Simulation summary

AlB3N3P in Imm2, under an applied pressure of 4.5 GPa / rev-vdW-DF2 / average volume per atom: 10.5 Å^3/atom
BiInSe3, sheet, +3% biaxial strain in its plane / HSE / calculated bandgap: 1.59 eV
Pb2SSe in R-3m / r²SCAN / calculated E_g (direct): 0.747 eV; vs lab value: PbS0.5Se0.5 (alloy, Fm-3m): band gap = 0.33 eV (300 K)
TaNbCo6 in P4/mmm / r²SCAN / average volume per atom: 11.7 Å^3/atom
AlB5N6 in R3 / GGA-PBEsol / direction-averaged hole mass m_h (harmonic mean): 0.753 m0
Cu3GeO4 in Cm, cell parameters taken from Sn3GeO4 / GGA-PBE / DOS near E_F (about ±0.2 eV): 0.783 states/eV per atom / spin polarisation of the electronic states near the Fermi level: 2.76 % / maximum atom-resolved spin moment: 0.095 μB
InGaN2 in Cm, -1.2% (010) biaxial strain / GGA-PBEsol / calculated bandgap: 0.58 eV; vs lab value: In0.5Ga0.5N (alloy, wurtzite, P63mc): band gap = 1.75 eV (film, 295 K, optical absorption)
Ru2CoCu in Pmmm, +3% (001) biaxial strain, out-of-plane dimension fixed / GGA-PBEsol (remark: doubtful) / average nearest-neighbor distance: 2.536 Å / smallest first-neighbour distance of cobalt: 2.566 Å / first-shell Co bond distance (max.): 2.642 Å
Cu4Ga4S3Se5 in P3m1 / PBE+D3(BJ) / crystallographic density D_x: 5.062 g/cm³ / average nearest-neighbor distance: 2.368 Å / unit cell dimension a: 3.794 Å / lattice constant c: 26.95 Å / average distance from the Cu site to its 4 nearest neighbors: 2.329 Å
Co2Pd2SiGe in Pm / PET-OMat-S (machine-learned potential) / Voigt–Reuss–Hill shear modulus: 50.90 GPa / Young's modulus (Voigt–Reuss–Hill average): 138.4 GPa / Hill-averaged Poisson ratio: 0.359 / longitudinal wave velocity of the polycrystalline aggregate: 5.050 km/s / transverse acoustic velocity v_T in polycrystalline form: 2.366 km/s / Θ_D (elastic): 336.1 K
NbWAl10 in P312 / PET-OMat-S (machine-learned potential) / lowest Γ-point phonon frequency excluding acoustic modes (imaginary reported as negative): 134.5 cm-1
Ge3Si5 in Amm2, uniaxially strained by -2.4% along [010] / SevenNet-l3i5 (machine-learned potential) / lowest Γ-point phonon frequency excluding acoustic modes (imaginary reported as negative): 90.47 cm-1